Computed values

At the GGA-PBE level, Ti2VH6 (P-3m1, no. 164) shows a formation energy from the elements of -0.40 eV per atom.
At the a fit to the RPA's screening (on r2SCAN's bands) level, K2As (R-3m, no. 166) shows a range-separation parameter of the model dielectric function of 1.06 Å⁻¹.
At the r2SCAN+rVV10 level, hexagonal sodium bismuthide (P63/mmc, no. 194) shows a cell volume per atom of 30.3 Å^3/atom.
At the DD-r2SCANH with spin-orbit coupling level, LuP3O9 (R32) shows a DD-r²SCANH Eg(min. direct) − Eg(fundamental) of 0.00 eV.
At the r2SCAN+rVV10 level, SrAg4Sb2 (R-3m, no. 166) shows a ρ_calc of 7.86 g/cm^3, a decomposition energy (negative if stable) of 16 meV/atom, a cohesive energy per atom of 3.24 eV per atom and a DOS at the Fermi level of 0.14 per eV per atom.
At the r²SCAN level, Li2ScAlO4 (P2/m) shows a formation energy from the elements of -3.02 eV per atom.
At the r²SCAN level, Ra2AlNbO6 (Fm-3m) shows a cell volume per atom of 13.3 Å^3/atom.
At the r²SCAN level, Na2CrCl4 (P21/c, no. 14) shows a cell volume per atom of 22.5 Å^3/atom. When it is measured, the volume is 22.69 Å³/atom (diffraction).
At the r2SCANh level, Ra2GaNbO6 (Fm-3m, no. 225) shows a formation energy from the elements of -2.83 eV per atom.
According to PBEsol+U, manganese(II) oxide (I-4m2, no. 119) has a strongest IR peak position of 394 1/cm, an IIR of the most intense line of 734 km/mol per formula unit, a summed intensity of all IR-active modes per unit volume of 38.79 km/mol per Å³, an IR intensity ratio I_max/ΣI of 71 % and a highest zone-centre vibrational wavenumber excluding the longitudinal-optical (LO) shift of 394 1/cm. Experimentally, MnO (rhombohedrally distorted rock salt, type-II antiferromagnetic, Fm-3m) has a highest zone-centre phonon of 293.6 cm⁻¹ (single crystal, 4.3 K, inelastic neutron scattering).
According to r2SCAN+U, Li2Fe3MoO6 (Cm, no. 8) has a magnetization M of 0.00 μB per atom.
According to r²SCAN, Fe5O5(OH)3 (Cm) has a magnetization M of 0.81 μB per atom.
At the HSE level, RbNaIn2Te4 (P4/nbm) shows a calculated VBM–CBM gap of 1.49 eV.
According to r2SCAN+U+rVV10, iron(II) titanate (P1, no. 1) has a ρ_calc of 4.78 g/cm^3 and a decomposition energy (negative if stable) of 22 meV/atom. When FeTiO3 (ilmenite, R-3) is measured, the density is 4.8 g/cm³ (specific gravity).
At the r2SCAN+rVV10 level, CuHg2AsS4 (Cm, no. 8) shows a formation energy from the elements of -0.20 eV per atom.
According to r²SCAN, TaWOs (I4mm, no. 107) has a magnetization M of 0.00 μB per atom.